Calculated properties

Within RPBE, BaAgH in Cmcm (compare: mixture) is found to have a volume in RPBE of 26.88 Å³ per atom and a formation energy in RPBE of -0.325 eV per atom.
C1 Pd1 Y3 in Cmcm, orthorhombic (compare: mixture) was studied in RPBE, where its volume in RPBE equals 22.64 Å³ per atom and its formation energy in RPBE equals -0.479 eV per atom.
Ac1 Cl3 in P6₃/m, hexagonal (compare: elements) was studied in RPBE, where its volume in RPBE equals 31.40 Å³ per atom and its formation energy in RPBE equals -2.440 eV per atom. In experiments on it, the volume is 28.74 Å³/atom (diffraction).
Within RPBE, Be2 Cu1 in Fd3̄m, cubic (compare: mixture) is found to have a volume in RPBE of 9.25 Å³ per atom and a formation energy in RPBE of -0.136 eV per atom.